Simulation summary

| formula | space group | case | theory | result | lab value |
|---|---|---|---|---|---|
| palladium silicide (Pd2Si) | P63/mmc, #194 | at 15 GPa | GGA-PBEsol | volume per atom 13.0 Å3/atom | Pd2Si (P-62m) at ambient pressure: volume = 13.94 Å³/atom (diffraction) |
| SrPtAg4 | P-6m2 | - | SevenNet-l3i5 (machine-learned potential) | formation energy -0.25 eV atom⁻¹ | - |